Calculated properties

PET-OMat-S (machine-learned potential) run on L11 CoPt, (11-20) slab, thickness t = 8.1 Å finished: γ_surf = 2.2 J m-2
r²SCAN run on lithium oxide (Li2O) (space group R-3m), (111) biaxial strain, ε∥ = +2% finished: unit-cell parameter a = 3.291 Å, c-axis lattice parameter = 7.829 Å
revPBE run on GaAl2Bi3 (space group Imm2), (010) surface, 13.5 Å film (remark: doubtful: it includes the strain energy of another functional's geometry) finished: γ_surf = 0.4 J m-2
GGA-PBEsol run on yttrium scandium indium nitride (YSc2InN4) (space group I-4m2) finished: mean atomic volume = 12 Å³ per atom
GGA-PBEsol run on wurtz-stannite MgCu2SiSe4 finished: enthalpy of formation = -0.5 eV per atom
PBE0 run on WMo3S8 (space group Pmm2) finished: theoretical width of the largest electronic gap close to EF = 2.090 eV, theoretical energy of the lowest unoccupied state relative to the highest occupied state = 2.090 eV
GGA-PBE run on intermetallic NiCu6 (space group C2/m), (100) slab, thickness t = 4.2 Å (remark: doubtful: the k-mesh, or the interpolation on it, may be too coarse) finished: DOS within ~0.2 eV of EF = 0.499 states/eV per atom
LDA run on manganese iron ruthenium arsenide (Mn3Fe2RuAs3) (space group Amm2) (remark: doubtful: it includes the strain energy of another functional's geometry) finished: enthalpy of formation = -0.1 eV per atom
HSE06@PBE run on ordered MoS1.5Se0.5 (space group P2/m) finished: theoretical bandgap = 1.2 eV [observed: MoS1.5Se0.5 (alloy, P63/mmc): optical gap 1.79 eV (1 layer, photoluminescence)]
GGA-PBE run on ScVSi2 (space group Pmn21), (100) surface, 5.4 Å film finished: work function Φ = 3.8 eV
r²SCAN run on Sn2Ge3SeTe4 (space group Cm), (010) surface, 6.3 Å film (remark: doubtful: it includes the strain energy of another functional's geometry) finished: γ_surf = 0.3 J m-2
vdW-DF-C09 run on ordered Hf0.5Ti0.5Si (space group P21/m), neutral missing Ti atom (v_Ti), 32-atom host supercell finished: DOS within ~0.4 eV of EF = 0.438 states/eV per atom
SevenNet-l3i5+D3(BJ) (machine-learned potential) run on Te4Se5 (space group P1) finished: bulk modulus B = 26 GPa
GGA-PBEsol run on NbMoAs2 (space group P-3m1), Ge substituting for As (site 2 of 2), 1 in 16 finished: ΔE_sub = 0.4 eV
GGA-PBE run on β-RuP4 (space group P-1), (001) surface, 4.6 Å film finished: work function Φ = 5.0 eV
HSE06@PBE run on Ge2STe (space group R3m), (11-20) surface, 8.0 Å film finished: theoretical minimum direct band gap = 1.305 eV
GGA-PBE run on cadmium mercury sulfide (Cd2HgS3) (space group Cmc21) finished: enthalpy of formation = -0.5 eV per atom
PET-OMat-S (machine-learned potential) run on Na2Cu2TeO6 (space group C2/m), neutral H interstitial, 33-atom cell, from the pure elements finished: defect formation enthalpy ΔHf = -0.4 eV
rVV10 run on SnZrS2Se2 (space group P3m1) finished: theoretical width of the largest electronic gap close to EF = 0.481 eV, theoretical energy of the lowest unoccupied state relative to the highest occupied state = 0.481 eV
GGA-PBEsol run on Cd3Zn3Se2Te4 (space group P3m1), neutral Te vacancy (site 3 of 4), 36-atom cell, from the pure elements finished: defect formation enthalpy ΔHf = 3.1 eV
GGA-PBEsol run on Cd4As2S (space group P3m1), (11-20) surface, 6.7 Å film finished: CBM depth below vacuum = 4.2 eV
GGA-PBE run on chalcopyrite-type ZnSnP2, (110) slab, thickness t = 7.9 Å finished: ionization potential (IP) = 5.1 eV [observed: ZnSnP2 (I-42d): ionisation energy 5.2 eV]
GGA-PBE run on fluorite-type NiSi2, Co dopant on a Ni site (Co_Ni), 6.25% Co substitution (remark: doubtful) finished: DOS within ~0.4 eV of EF = 0.318 states/eV per atom
r²SCAN run on barium nitride (BaN2) (space group C2/c), (010) slab, thickness t = 6.5 Å finished: γ_surf = 0.6 J m-2
GGA-PBEsol run on SnSi2Ge3 (space group Pmn21), (100) surface, 8.1 Å film, hydrogen-capped finished: ionization potential (IP) = 4.6 eV
PBE0@PBE run on aluminum arsenide (AlAs), (110) slab, thickness t = 12.2 Å finished: CBM depth below vacuum = 3.8 eV [observed: AlAs (zincblende, F-43m): electron affinity 3.51 eV (298 K)]
GGA-PBE run on calcium silver phosphide (CaAg2P2) (space group I4/mmm), (100) slab, thickness t = 4.2 Å finished: avg. NN distance rNN = 2.520 Å, separation of the film's two opposite outermost atomic planes = 2.178 Å, shortest interatomic contact = 2.317 Å
r2SCAN+D3(BJ) run on GaAl5N6 (space group P31m), O substituting for N (site 3 of 3), 16.7% O (remark: doubtful) finished: total magnetization of the cell = 0.352 Bohr magnetons, largest local magnetic moment (spin contribution) = 0.019 Bohr magnetons
GGA-PBE run on indium telluride (InTe), thin film exposing the (001) face, around 9 Å in thickness finished: DOS within ~0.2 eV of EF = 0.421 states/eV per atom
rev-vdW-DF2 run on molybdenum rhenium sulfide (MoReS4) (space group C2/m), isolated sheet, 2L finished: cleavage energy = 0.4 J m-2
GGA-PBE run on GeSiCSn (space group R3m) finished: DOS within ~0.4 eV of EF = 0.061 states/eV per atom
rev-vdW-DF2 run on ordered Ta0.5Nb0.5WSe4 (space group Pmm2) finished: unit-cell parameter a = 3.373 Å, b = 12.95 Å, c-axis lattice parameter = 5.851 Å, crystallographic density Dx = 8.273 g/cm^3, avg. NN distance rNN = 2.572 Å, mean W–neighbor distance (6 nearest neighbors) = 2.560 Å